Simulation summary

B3PW91 predicts that Li2BaSiO4 [I-42m] (+1% isotropic strain within the (100) plane) has a calculated smallest direct gap of 6.745 eV and a median energy of the optical transitions of 12.98 eV.
DFT-r2SCAN gives rock-salt MgS (remark: without LO-TO splitting) a highest zone-center phonon frequency of 237 cm-1. In the lab, it shows a highest zone-centre phonon of 240 cm⁻¹ (infrared spectroscopy).
DFT-r2SCAN predicts that Lu3InC [Pm-3m] (+0.8% isotropic strain within the (110) plane) has a density of 9.870 g/cm³, a mean distance to the nearest neighbour of 2.586 Å, a shortest distance from Lu to its first shell of neighbours of 2.389 Å, a longest distance from Lu to its first shell of neighbours of 2.402 Å and a strain normal to the (110) plane of -0.330 %.
DFT-PBEsol gives Ga3AlN2As2 [Pm] a formation energy of -0.25 eV/atom.
DFT-PBEsol gives Heusler Co2MnGa [Fm-3m] an elastic constant C12 of 194.1 GPa, an elastic constant C44 of 159.8 GPa, a largest spin moment on one atom of 2.574 μB, a Poisson's ratio (Hill average) of 0.314, a longitudinal speed of sound in a polycrystal of 6.255 km/s and a transverse speed of sound in a polycrystal of 3.257 km/s. Experiment gives it an ordered moment of 3 μB (L21, for Mn).
r²SCAN+D3(BJ) gives berndtite (SnS2) [P-3m1] (under +2.4% shear between [1-100] and [11-20]) a mean electron effective mass of 0.43 m_e.
DFT (LDA) predicts that Ta6Te [C2/c] (remark: doubtful: it includes the strain energy of another functional's geometry) has a formation energy of 0.20 eV/atom.
DFT-HSE06 predicts that RbScTe2 [R-3m] has a lowest optical phonon at the zone centre (negative if imaginary) of 65.12 cm⁻¹.
r²SCAN+rVV10 predicts that CoRu7 [Fm-3m] has a density of states within about 0.2 eV of the Fermi level of 0.967 states/eV per atom.
DFT-HSE06 predicts that SrBi3Fe3TiO12 [R3] has a lattice constant a of 5.577 Å, a lattice constant c of 27.82 Å, a density of 7.457 g/cm³ and a mean distance to the nearest neighbour of 2.002 Å.
MEAM (force field) predicts that hcp Ni [P63/mmc] has a shear modulus (Hill average) of 94.71 GPa, a Young's modulus (Hill average) of 243.1 GPa, an energy relative to the fcc structure of 20.68 meV/atom, a Poisson's ratio (Hill average) of 0.283, a longitudinal speed of sound in a polycrystal of 5.930 km/s and a transverse speed of sound in a polycrystal of 3.260 km/s. Experimentally, Ni (Fm-3m) has a shear modulus of 77 GPa, a Young's modulus of 200 GPa (annealed) and a transverse speed of sound of 3000 m/s (298 K). Experimentally, Ni (fcc, Fm-3m) has a Poisson's ratio of 0.31. Experimentally, Ni (phase not stated) has a longitudinal speed of sound of 6.04 km/s (bulk (plate) velocity).
OFR2 gives LiScRhPt [F-43m] a density of states within about 0.2 eV of the Fermi level of 0.325 states/eV per atom and a mean Fermi velocity of 7.891 10⁵ m/s.
HISS gives ScRhGe [P-62m] (ε_[11-20] = +1.6%, uniaxial) a calculated band gap of 0.00 eV.
rVV10 predicts that Pb2In2S3Po2 [P-3m1] (+0.8% biaxial strain in the (0001) plane) has a density of states within about 0.2 eV of the Fermi level of 0.196 states/eV per atom.
rVV10 predicts that C16H11BrO [P21/c] (at 1 GPa) (remark: doubtful) has a mean electron effective mass of 7.09 m_e.
r²SCAN+rVV10 predicts that In2Zn2O5 [P-3m1] (using the Sc2Zn2O5 cell parameters) has a hole mass (harmonic mean over directions) of 1.614 m_e.